Computed values

tetragonal Nb8V [I4/mmm]
functional: r²SCAN
chroma C*: 2
redness a*: 1
yellowness b*: 1
least plasma energy over polarisations: 4.11 eV
ratio of the second-greatest to the greatest of the three principal plasma energies: 0.99
transmittance of daylight through a film 10 nm thick: 21 %

monoclinic Mg3SeS2 [Cc]
functional: r²SCAN
depth of absorption at 30.4 nm by TDDFT: 438.8 nm
depth of absorption at 58.4 nm by TDDFT: 31.1 nm
reflectance at 30.4 nm by TDDFT: 0.08 %
reflectance at 58.4 nm by TDDFT: 3.2 %

n = 2 Ruddlesden–Popper Sr3Ti2O7
functional: BSE on r²SCAN
linear dichroism of the O K edge: 1.25 Mb
depth of the O K edge's first peak under the conduction band by the Bethe-Salpeter equation: 0.3 eV

hexagonal Co6Si2B [P-62m]
functional: r²SCAN
mean ε2 of the transitions between bands from 800 to 2500 nm: 39.4
mean absorption of a small sphere in water from 700 to 1350 nm: 4.8 μm² per μm³
mean absorption of a small sphere in water from 400 to 700 nm: 14.6 μm² per μm³

orthorhombic Ba3Al2Sn2 [Immm]
functional: r²SCAN+rVV10, with independent particles
film's extinction coefficient k at 248 nm: 2.03
film's refractive index n at 248 nm: 1.34

Gd3GaO6 [Cmc21]
functional: r²SCAN
remark: without scattering by spins
lattice thermal conductivity along a at 300 K by the Boltzmann equation in r2SCAN: 4.83 W/(m K)
lattice thermal conductivity along b at 300 K by the Boltzmann equation in r2SCAN: 4.05 W/(m K)
lattice thermal conductivity along c at 300 K by the Boltzmann equation in r2SCAN: 6.14 W/(m K)
mean lattice thermal conductivity with one isotope of each element at 300 K by the Boltzmann equation in r2SCAN: 5.03 W/(m K)
lattice thermal conductivity in its best direction at 300 K by the Boltzmann equation in r2SCAN: 6.14 W/(m K)
experiment: thermal conductivity = 3.2 W/(m K) (polycrystal, 98% dense, 295 K, laser flash)

YMoB4 [Pbam], temperature: 334, mass of: Mo, mass: 52.0
functional: Boltzmann equation in r²SCAN, with Mo's mass set to 52
mean lattice thermal conductivity at 334 K by the Boltzmann equation in r2SCAN, with one element's mass changed: 31.35 W/(m K)
lattice thermal conductivity in its best direction at 334 K by the Boltzmann equation in r2SCAN, with one element's mass changed: 35.27 W/(m K)
lattice thermal conductivity in its worst direction at 334 K by the Boltzmann equation in r2SCAN, with one element's mass changed: 28.25 W/(m K)
ratio of the best direction's lattice thermal conductivity to the worst's at 334 K by the Boltzmann equation in r2SCAN, with one element's mass changed: 1.25
mean lattice thermal conductivity with one isotope of each element at 334 K by the Boltzmann equation in r2SCAN, with one element's mass changed: 33.11 W/(m K)
mean width of the phonons, as a share of their frequency, at 334 K by the Boltzmann equation in r2SCAN, with one element's mass changed: 0.40 %

Sc2(SO4)3 [R-3]
functional: r²SCAN
volume: 14.6 Å³/atom
experiment: Sc2(SO4)3 (R-3c): volume = 14.46 Å³/atom (diffraction)

cubic tribarium tungstate [Fm-3m]
functional: G0W0@r²SCAN
theoretical band gap by G0W0, as the ionisation rates use it: 4.52 eV
holes' onset of fast impact ionisation by G0W0: 9.7 eV
lifetime of electrons 15 eV above the conduction bottom by G0W0: 1.12 fs

LaPdTl [P-62m]
functional: r²SCAN, intrinsic part, bands filled at 300 K
spin Hall conductivity in r2SCAN with the spin along its own flow: 238 ħ/e S/cm
spin Hall conductivity in r2SCAN: 144 ħ/e S/cm

stannite copper cadmium germanium sulfide
functional: HSE
volume: 20.1 Å³/atom
experiment: Cu2CdGeS4 (Pmn21): volume = 19.85 Å³/atom (diffraction)

monoclinic mercurous tungstate [C2/c]
functional: r²SCANh
static dielectric constant: 15.3